Computed values

Calculations on Ba₂ZrMoO₆ [Fm3̄m] with GGA-PBEsol yield an a of 8.209 Å, a ρ_calc of 6.697 g/cm^3, a mean NN distance of 2.192 Å, a min. Zr–1NN distance of 2.103 Å and a first-shell Zr bond distance (max.) of 2.103 Å.
Calculations on LaAgPb₅ [P4/mmm] (+1.5% biaxial strain in the (001) plane, other dimensions held) with GGA-PBE (remark: doubtful) yield an energy relative to the unstrained structure of 3.719 meV atom⁻¹.
Calculations on Mn₃TeO₆ (manganese orthotellurate) [R3] with GGA-PBEsol (remark: doubtful) yield a DOS near EF (about ±0.2 eV) of 0.088 states/eV per atom and a spin polarization near the Fermi level of -50.11 %.
With GGA-PBEsol, we obtain for LaNbO₄ (lanthanum niobate) [Cmmm] (on the lattice of YNbO4) an electron band mass of 0.74 m_e.
With GFN1-xTB (tight binding), we obtain for CSi₇ [Amm2] a DOS near EF (about ±0.2 eV) of 0.130 states/eV per atom.
As measured, SiO2 (P42/mnm) has a highest zone-centre phonon of 966.2 cm⁻¹ (Raman). With GGA-PBEsol, we obtain for beta-quartz silica (remark: without LO-TO splitting) an ω_max(Γ) of 1179 cm-1.
With GGA-PBEsol, we obtain for BiVSe4 [P21/m] (started as P21/m) a formation energy per atom of -0.29 eV/atom.
With B3PW91, we obtain for AlNbTe₄ [I222] a calculated smallest direct gap of 1.583 eV.
With GGA-PBEsol, we obtain for FeNiB₂ [Pmc2₁] (-0.8% uniaxial strain along [010]) an a of 3.047 Å, a cell length b of 3.870 Å, a c lattice constant of 5.193 Å, a ρ_calc of 7.384 g/cm^3, a mean NN distance of 1.945 Å and a min. B–1NN distance of 1.835 Å.
With SevenNet-0+D3(BJ) (machine-learned potential), we obtain for BaPbZr₂O₆ [P4/mmm] an atomic volume of 14.9 Å3/atom.
With PET-MAD-S 1.6 (machine-learned potential), we obtain for Al2PAs [R3m] a formation energy per atom of -0.67 eV/atom.
With GGA-PBE, we obtain for Mn3Ir2Al3 [P-6m2] (+2% uniaxial strain along [0001]) an atomic volume of 15.5 Å3/atom.
Calculations on HfW₂Si₆ [C222] with GGA-PBEsol yield a formation energy per atom of -0.44 eV/atom.
With SevenNet-l3i5 (machine-learned potential), we obtain for Ti₃Ta₃Al₂C₄ [P3m1] a bulk modulus B0 of 184 GPa.
Calculations on KYTi2O6 [P4/mmm] with GGA-PBE (remark: doubtful) yield an electron band mass of 0.59 m_e.
As measured, GaAlO3 (alloy, R-3c) has a band gap of 6.45 eV (film, XPS energy-loss onset). With PBE0@PBE, we obtain for GaAlO₃ [R3c] (+2.4% biaxial strain in the (0001) plane) a calculated electronic band gap of 5.87 eV.
With r2SCAN meta-GGA, we obtain for Pb₆Zn₂S₃Se₅ [Pm] a formation energy per atom of -0.67 eV/atom.
Calculations on BaLaCu₂O₆ [P4/mmm] with GGA-PBE yield an atomic volume of 12.1 Å3/atom.
Calculations on Ga₃AlN₂As₂ [Cmm2] (-1% biaxial strain in the (001) plane) with GGA-PBEsol yield a first-shell N bond distance (max.) of 2.059 Å and an εzz (z normal to the (001) plane) of 1.198 %.
Calculations on Ga₃N₂As [I4̄m2] (-1.5% biaxial strain in the (100) plane) with GGA-PBE yield an atomic volume of 14.8 Å3/atom.
In the lab, unstrained CaMnSi (P4/nmm) shows an ordered moment of 2.84 μB (powder, for Mn, neutron diffraction). With PW91, we obtain for CaMnSi [P4/nmm] (+1.5% uniaxial strain along [001]) a DOS near EF (about ±0.2 eV) of 0.719 states/eV per atom, a spin polarization near the Fermi level of -11.97 % and a largest on-site spin moment of 2.097 μB.
As measured, In0.75Ga0.25P (P63mc) has a band gap of 1.6 eV (nanostructure, 10 K, photoluminescence assigned to band-to-band emission). With HSE06@PBE, we obtain for In₃GaP₄ [Pmm2] (+3% biaxial strain in the (001) plane) a calculated smallest direct gap of 1.209 eV.
Measurements on MgTiO3 (R-3) find a volume of 10.25 Å³/atom (diffraction). Calculations on MgTiO₃ (magnesium titanate) [P4mm] with DFT-LDA yield an atomic volume of 11.7 Å3/atom.
With MACE-MPA-0+D3(BJ) (machine-learned potential), we obtain for ScIn2GaO6 [R3] a bulk modulus B0 of 168 GPa.
Calculations on α-tungsten trioxide [P4/ncc] with vdW-DF-C09 (remark: without LO-TO splitting) yield an ω_max(Γ) of 1053 cm-1.
Calculations on CoPtPdMn [Pmmm] with MACE-MPA-0 (machine-learned potential) yield an atomic volume of 14.1 Å3/atom.
With GGA-PBEsol, we obtain for HgZnTe₂ [R3m] (-1.2% biaxial strain in the (0001) plane) an a of 4.394 Å, a c lattice constant of 22.05 Å, a ρ_calc of 7.043 g/cm^3, a mean NN distance of 2.672 Å, a min. Te–1NN distance of 2.623 Å and a first-shell Te bond distance (max.) of 2.787 Å.
Calculations on hcp niobium [P6₃/mmc] with MACE-MPA-0 (machine-learned potential) yield a lowest zone-center optical phonon frequency (negative if imaginary) of -62.47 cm-1.
With GGA-PBEsol, we obtain for L10 MnNi a total magnetic moment per atom of 0.00 Bohr magnetons per atom.
With GGA-PBE, we obtain for Hf₃NbO₈ [P4/mmm] a lowest zone-center optical phonon frequency (negative if imaginary) of -222.1 cm-1.
With DFT-LDA, we obtain for Mg2SnSiN4 [I-4] an a of 4.670 Å, a c lattice constant of 8.757 Å, a ρ_calc of 4.373 g/cm^3, a mean NN distance of 1.873 Å, a min. Mg–1NN distance of 2.056 Å and a first-shell Mg bond distance (max.) of 2.096 Å.
In experiments on unstrained C (diamond, Fd-3m), the band gap is 5.5 eV (298 K). Calculations on C (carbon) [Fd3̄m] (+1.8% shear strain between [110] and [001]) with r2SCAN meta-GGA yield a calculated electronic band gap of 4.30 eV.